Calculated properties

At the rVV10 level, Nb2Ni3S8 (space group P-3m1) (remark: not the ground state) shows a magnetic moment of 0.27 μB per atom. According to LDA+U, CaCr2S4 (space group P2/m) (spins 120° spiral) has a magnetic moment of 0.00 μB per atom. Experimentally, CoFe2Si (F-43m) has a saturation moment per atom of 1.22 μB (polycrystal, 5 K, SQUID magnetometry at 5 T). At the optB88-vdW level, XA-type CoFe2Si shows a magnetic moment of 1.23 μB per atom. According to DFT (r2SCAN), BrCs2F6Fe (space group I4/mmm) (uniaxial strain ∥ [110]: -1.2%) has a magnetic moment of 0.50 μB per atom. In the lab, unstrained Au4V (I4/m) shows a saturation moment per atom of 0.2013 μB (pulsed-field magnetization). According to DFT (r2SCAN), Au4V (space group C2/m) (+2.4% [010]/[100] shear strain) has a magnetic moment of 0.00 μB per atom. According to PBEsol+D3(BJ), CuSiO3 (space group Pmma) (-0.8% biaxial strain in the (001) plane) (remark: not the ground state) has a magnetic moment of 0.20 μB per atom. According to DFT-PBEsol, Zr4FeN2 (space group Cmcm) (spins ferromagnetic) has a magnetic moment of 0.01 μB per atom. According to rMGGAC, FeMg5Pd4 (space group P4/mmm) has a magnetic moment of 0.28 μB per atom. At the BEEF-vdW level, Mn2FePtNi8 (space group Cm) (+1.6% biaxial strain in the (100) plane) shows a magnetic moment of 1.23 μB per atom. According to mBEEF, NdPb2Pd2 (space group I4/mmm) (remark: not the ground state) has a magnetic moment of 0.79 μB per atom. At the DFT (LDA) level, FeHgPt6 (space group P4/mmm) shows a magnetic moment of 0.52 μB per atom. At the hybrid DFT (HSE06) level, CoGdPb5 (space group P4/mmm) (in the unit cell of GdCoIn5) shows a magnetic moment of 1.17 μB per atom. At the rVV10 level, BiP3Pu4 (space group Pm-3m) shows a magnetic moment of 2.50 μB per atom. At the optPBE-vdW level, AgFe2Ga3 (space group P4/mmm) shows a magnetic moment of 0.14 μB per atom. At the DFT (LDA) level, VMo2TaTe8 (space group P3m1) shows a magnetic moment of 0.07 μB per atom. At the hybrid DFT (HSE06) level, F2MnS6 (space group C2/m) ((110)-layered antiferromagnetic order) shows a magnetic moment of 0.00 μB per atom. According to DFT-PBEsol, Co3Cu2Ni2 (space group R3m) (pressure: 6 GPa) has a magnetic moment of 0.82 μB per atom. At the r²SCAN-L level, Ge2Ir3SiV3 (space group P-62m) shows a magnetic moment of 0.63 μB per atom. According to WC, BaInNi4O7 (space group F-43m) (two-up, two-down spin sequence) has a magnetic moment of 0.00 μB per atom. According to mTASK, CsF6Mn (space group R-3m) (in the unit cell of CsReF6) has a magnetic moment of 0.25 μB per atom. At the rev-vdW-DF2 level, Al4Cu5Ni (space group P3m1) shows a magnetic moment of 0.00 μB per atom. At the DFT (r2SCAN) level, Co2Pt (space group P-3m1) (-1% biaxial strain in the (0001) plane) shows a magnetic moment of 1.35 μB per atom. According to DFT (r2SCAN), Rh3Co4Ag (space group Cm) has a magnetic moment of 1.24 μB per atom. At the hybrid DFT (HSE06) level, vanadium dioxide (VO2) (space group C2/m) (in the unit cell of MnO2) shows a magnetic moment of 0.33 μB per atom.